Crystal	Space group	Functional	Remark	dν/dP of the highest-wavenumber mode [cm-1/GPa]	Grüneisen parameter of the highest-frequency mode	Lowest Grüneisen parameter among modes from 50 cm-1 upward	B [GPa]	experimental value
olivine-type Mn₂SiSe₄	-	r2SCAN meta-GGA	-	5.0	0.58	0.1	51	-
CaMg2	P63/mmc	r2SCAN meta-GGA	-	14.1	1.57	0.8	32	bulk modulus 31.5 GPa (single crystal, Hill average of measured single-crystal elastic constants)
HoAl3C3	P63/mmc	r2SCAN meta-GGA	In frozen waves, with the same functional and other k-points, the mode nearest to the one at 13i cm⁻¹ lies at 5, so that frequency is doubtful	7.0	1.39	0.86	170	-
hexagonal calcium arsenide CaAs	P6̄2m	r²SCAN+rVV10	-	6.2	1.27	0.5	52	-
orthorhombic FeCoAl₁₂ intermetallic	Amm2	r2SCAN meta-GGA	-	5.8	1.46	0.6	117	-
tetragonal calcium antimonide Ca₂Sb	I4/mmm	r²SCAN+rVV10	-	5.0	0.84	0.7	39	-
BaGaAlTe4	P4/nbm	r²SCAN+rVV10	-	7.3	0.57	0.1	26	-
hexagonal SrScSi₄N₇	P6₃mc	r2SCAN meta-GGA	-	4.4	0.82	-4.7	197	-
orthorhombic CdZn₄Te₄Se	Imm2	r²SCAN+rVV10	-	7.1	1.73	-1.4	53	-
cubic Laves phase SrPt₂	-	r2SCAN meta-GGA	-	4.1	2.78	1.1	130	-
hexagonal Sc₂SbTe	P6₃/mmc	r²SCAN+rVV10	-	5.4	1.65	1.2	71	-
monoclinic ordered NiGe₀.₇₅Si₀.₂₅	P2₁/m	r2SCAN meta-GGA	-	3.4	1.40	1.3	155	-
NiRuSe4	P21/c	r2SCAN meta-GGA	-	3.5	1.42	0.7	105	-
Ag2HgSnS4	I-42m	r²SCAN+rVV10	-	7.1	1.27	-0.2	61	-
VCoB3	Cmcm	r2SCAN meta-GGA	-	4.3	1.40	1.07	304	-
β-PbO	Pbcm	r²SCAN+rVV10	-	-8.6	-0.48	-0.48	25	bulk modulus 22.7 GPa (massicot, single crystal, isothermal, single-crystal XRD compression)
orthorhombic ZrCr₂ intermetallic	Cmcm	r2SCAN meta-GGA	-	4.6	1.24	0.8	84	ZrCr2 (C15, Fd-3m): bulk modulus 162 GPa
trigonal chromium heminitride	P3̄1m	r2SCAN meta-GGA	In frozen waves, with the same functional and other k-points, the mode nearest to the one at 238 cm⁻¹ lies at 228, so that frequency is doubtful	5.1	1.49	0.45	178	bulk modulus 275 GPa (powder, synchrotron X-ray diffraction in a diamond anvil cell)
GdFeO3-type YVO₃	-	r²SCAN+U	-	5.1	1.53	0.67	197	-
trigonal calcium zinc phosphide CaZn₂P₂	P3̄m1	r2SCAN meta-GGA	-	4.8	1.17	1.0	74	-
monoclinic strontium manganese tungsten oxide Sr₂MnWO₆	P2₁/c	r²SCAN+U	-	4.6	0.79	0.16	139	-
α-NbPd₃	-	r2SCAN meta-GGA	-	2.1	2.18	2.18	217	-
tetragonal Ag₂HgSiS₄	I4̄2m	r2SCAN meta-GGA	-	8.9	1.11	0.0	63	-
tetragonal silver magnesium indium selenide AgMg₂InSe₄	I4̄2m	r²SCAN+rVV10	-	9.6	1.75	-1.1	52	-